Calculated properties

formula; symmetry; system; method; remark; result; expt.
TiTa2Nb2N5; C2/m; +1% biaxial strain in the (001) plane; DFT-PBE; -; "density of states N(E) averaged over approximately EF ± 0.2 eV 0.366 states/eV per atom; energy relative to the unstrained structure 3.730 meV per atom; average in-plane stress (σxx + σyy)/2 (tensile > 0) 5.721 GPa"; -
BaSr2O3; P-3m1; uniaxial [0001] strain of -3%; GW (G₀W₀@PBE); -; calculated direct band gap 4.177 eV; -
silica (SiO2); C2/c; uniaxial [010] strain of -3%; GLLB-SC; -; electron effective mass m* 0.57 m₀; SiO2 (amorphous): electron mass 0.5 m_e (film, tunnelling effective mass, thermally grown thin oxide, Fowler-Nordheim tunnelling)
layered lithium nickel oxide; R-3m; under biaxial strain of -0.75% in the (0001) plane; DFT-PBEsol; doubtful: the average over energy may be far from the value at the Fermi level itself, and can even change the other way; density of states N(E) averaged over approximately EF ± 0.2 eV 0.607 states/eV per atom; -
TaHf2N3; Cm; -; DFT-r2SCAN; -; "theoretical density 13.96 g/cc; avg. NN distance rNN 2.236 Å; a-axis length 7.794 Å; b lattice parameter 3.027 Å; c-axis length 6.011 Å; β angle of the conventional unit cell 103.4 °"; -
BaMn2P2; I4/mmm; -; DFT-HSE06; not the ground state; highest spin moment of any atom 3.554 μ_B; ordered moment 4.2 μB (for Mn, give or take 0.1, at a low temperature)
Ga3Al3PAs5; P3m1; -; PET-OMat-S+D3(BJ) (machine-learned potential); -; ΔHf -0.37 eV atom⁻¹; -
Mn3Co3Pt2; P4mm; -1.2% uniaxial strain along [110]; DFT-PBE; not the ground state; magnetic moment per atom 2.05 μB per atom; -
HfTi3Si3Ge; Pm; under biaxial strain of +1.6% in the (010) plane; DFT-PBEsol; -; "first-shell Hf bond distance (max.) 2.959 Å; strain along the (010) plane normal -1.236 %"; -
LiInBr2I2; P2/m; -; PBE+D3(BJ); -; calculated bandgap energy 1.46 eV; -
Eu7Tl3C2; Cmmm; -; PBE+U; -; highest spin moment of any atom 6.770 μ_B; -
trigonal GST124; -; -; rVV10; -; lowest zone-centre optic mode frequency (negative when imaginary) -28.84 cm-1; -
HfSnO4; Pm; -; DFT (LDA); -; volume 10.9 Å³/atom; -
YLuAsBi; R3m; -; DFT-PBE; -; ΔHf -1.14 eV atom⁻¹; -
Rb2LiOs2O6; R-3; -; DFT-PBE; -; "a-axis length 5.482 Å; c-axis length 19.20 Å; theoretical density 6.521 g/cc; avg. NN distance rNN 2.181 Å"; -
alpha-Ga2O3; R-3c; +1% biaxial strain in the (0001) plane; DFT-PBE; -; strain along the (0001) plane normal -0.695 %; -
Ba2RuTaO6; Fm-3m; -; DFT (LDA); -; "theoretical density 8.512 g/cc; avg. NN distance rNN 2.153 Å; a-axis length 7.986 Å; mean Ru-site bond distance (CN = 6) 2.011 Å"; -
SiGeO4; Cmmm; +3% uniaxial strain along [001]; PET-OMAD-S (machine-learned potential); -; volume 8.7 Å³/atom; -
YNi2Si2; I4/mmm; -; WC; -; density of states N(E) averaged over approximately EF ± 0.2 eV 0.610 states/eV per atom; -
BaCaTi2O6; P4/mmm; +3% biaxial strain in the (001) plane; DFT-PBEsol; -; volume 12.5 Å³/atom; -
In4AlSb5; Imm2; external pressure of 0.5 GPa; mBJ; -; calculated direct band gap 0.763 eV; -
Na3LiBr4; P-43m; -; DFT-PBEsol; -; "lowest zone-centre optic mode frequency (negative when imaginary) 35.32 cm-1; relative permittivity εr (electronic contribution, averaged over directions) 2.463"; -
tricobalt tetroxide (Co3O4); Fd-3m; under biaxial strain of +1.6% in the (111) plane; PW91; -; highest spin moment of any atom 2.267 μ_B; unstrained Co3O4 (spinel, Fd-3m): ordered moment 3.4 μB (for Co, neutron diffraction)
TaNbC2; P-6; under biaxial strain of -0.8% in the (0001) plane; DFT-PBEsol; -; "a-axis length 5.201 Å; c-axis length 6.040 Å; theoretical density 10.49 g/cc; avg. NN distance rNN 2.152 Å; shortest Nb–neighbor distance in the first coordination shell 2.148 Å; first-shell Nb bond distance (max.) 2.180 Å"; -
HCrO2; Pm; uniaxial strain ∥ [001]: +2.4%, transverse dimensions constant; RPBE; -; highest spin moment of any atom 2.737 μ_B; -
Ge2Si3; Cm; -1% biaxial strain in the (010) plane; CHGNet 0.3.0 (machine-learned potential); -; volume 21.6 Å³/atom; -
MgPt2In3; R3m; -; DFT-PBEsol; -; density of states N(E) averaged over approximately EF ± 0.2 eV 0.442 states/eV per atom; -
lonsdaleite germanium; -; under biaxial strain of -0.75% in the (0001) plane; GFN1-xTB (tight binding); -; calculated bandgap energy 0.00 eV; -
Pb3SnO; Pm-3m; -; DFT-PBE; -; ΔHf -0.31 eV atom⁻¹; -
Te2P2O9; Cc; -; PET-OMat-S (machine-learned potential); -; volume 13.9 Å³/atom; volume 13.21 Å³/atom (298 K, diffraction)
α-germanium nitride; -; under biaxial strain of -1.6% in the (0001) plane; DFT-PBEsol; -; "lowest zone-centre optic mode frequency (negative when imaginary) 109.3 cm-1; relative permittivity εr (electronic contribution, averaged over directions) 5.127; long-wavelength index of refraction (isotropic average) 2.264; optical birefringence (extraordinary minus ordinary) 0.025"; unstrained Ge3N4 (Fd-3m): refractive index 2.4 (Brillouin scattering combined with laser ultrasonics)
SiC7; P-43m; +2% biaxial (001) strain at constant perpendicular cell length; DFT-PBE; without LO-TO splitting; highest phonon wavenumber at q = 0 (without LO–TO splitting) 1171 cm-1; -